Within HSEsol, an atomically thin sheet of PbSb2Te4 is found to have a theoretical band gap of 1.1 eV.
ordered CsCaBr1.5Cl1.5 (P-6m2) (1 + 1 superlattice) was studied in PET-OMAD-S+D3(BJ) (machine-learned potential), where its highest zone-centre vibration of the computed cell equals 319.6 cm⁻¹.
Within PET-OMAD-S (machine-learned potential), Mg2Pt2TlHgSi2 (P3m1) (1 + 1 superlattice) is found to have a volume of 20 Å³ per atom.
Within r²SCAN, AuPt (P-6m2) is found to have a formation energy of 0.0 eV per atom.
FePt2Ni (Pmmm) was studied in r²SCAN, where its net magnetic moment equals 1.2 μB per atom.
An atomically thin sheet of InSe (two layers, turned 180°, Se over In) was studied in PBE+D3(BJ), where its binding energy of the two layers equals 0.288 J/m².
Within PBEsol, NiPtCoMn (P4mm) is found to have a formation energy of 0.0 eV per atom.
GeO2 (I41/amd) was studied in rigid-ion Morse (force field), where its volume equals 10 Å³ per atom. In the lab, GeO2 (P42/mnm) shows a volume of 9.21 Å³/atom (diffraction).
Within PBE, NiFe2Co (P-6m2) is found to have a net magnetic moment of 1.8 μB per atom.
CdHgZn2Se2Te2 (Pmm2) (1 + 1 superlattice) was studied in Stillinger-Weber (force field), where its bulk modulus equals 55 GPa.
Within PET-OMAD-S (machine-learned potential), BiNa2SbS3Se (Imm2) (1 + 1 superlattice) is found to have a formation energy of -0.7 eV per atom.
Within PBE+D3, ordered Ba0.5Sr0.5O2 (Amm2) (1 + 1 superlattice) is found to have a theoretical band gap of 2.4 eV.